tetragonal Hf4NbAl3 (space group P4/mmm) by r2SCAN -> absorption of a small sphere in water (400 to 700 nm) 10 μm²/μm³, absorption of a small sphere in water (700 to 1350 nm) 3.0 μm²/μm³
trigonal K2SnS6O21 (space group P-3) by HSE06 -> theoretical band gap 5.76 eV
tetragonal Dy4Si2O7S3 (space group I41/amd) by r2SCAN -> density 6.58 g/cm³ [observed: density 6.519 g/cm³ (tetragonal, calculated from X-ray cell)]
GeF4 (space group I-43m) by r2SCAN+rVV10 -> gap slope with pressure -126 meV/GPa, theoretical gap slope with log volume 1.83 eV, theoretical least direct gap slope with log volume 1.64 eV, hydrostatic bulk modulus 14.5 GPa
orthorhombic Zr2PdC (space group Cmcm) by r2SCAN -> colour CIELAB (L*) 74, colour CIELAB (a*) 6, colour CIELAB (b*) 3, colour CIELAB (C*) 7
orthorhombic CoRh6Ir5 (space group Immm) by r2SCAN -> mean Bader basin volume (Co) 10.0 Å³, mean Bader basin volume (Rh) 13.3 Å³, mean Bader basin volume (Ir) 15.1 Å³
Ti4Ni3Pd2 (space group C2/m) by r2SCAN -> bulk modulus 170 GPa
MnV2O6 (space group P-31m) by HSE06 -> theoretical band gap 1.66 eV [observed: MnV2O6 (C2/m): band gap 1.31 eV (powder, diffuse reflectance)]
rhombohedral Y3PdO6 (space group R-3) by r2SCAN -> electron mass (in the ab plane) 11 m_e, electron mass (along c) 14 m_e
monoclinic Ni2PdBi4 (space group C2/m) by r2SCAN -> electrons per atom (filled shells, Bi 6p) 3.2, band centre from the Fermi level (filled shells, Bi 6p) -3.09 eV
tetragonal Sr2Cu3As4 (space group P-4m2) by r2SCAN -> field gradient Vzz (Sr) 1.10 ×10²¹ V/m², field gradient's asymmetry (Sr) 0.46, quadrupole coupling size (Sr) 8.12 MHz, highest NQR line (Sr) 1.33 MHz
monoclinic C14H14AgClN4O6 (space group C2/c) by HSE06 -> theoretical least direct gap 3.61 eV, theoretical band gap with spin-orbit coupling 3.59 eV
HfZrRh (space group P4/nmm) by r2SCAN -> states at Fermi level with spin-orbit coupling 0.69 per eV per atom, cohesive energy with spin-orbit coupling 6.24 eV/atom
tetragonal TbIrSi3 (space group I4mm) by r2SCAN (remark: 4f levels left out) -> theoretical band gap 0.00 eV
half-Heusler MnPtSn (space group F-43m) by r2SCAN -> states at Fermi level with spin-orbit coupling 0.54 per eV per atom
PrZnGa (space group P63/mmc) by r2SCAN -> shear modulus 52.9 GPa, Young's modulus 127 GPa, Poisson ratio 0.20, density 6.81 g/cm³, hydrostatic bulk modulus 68.9 GPa, universal anisotropy index 0.55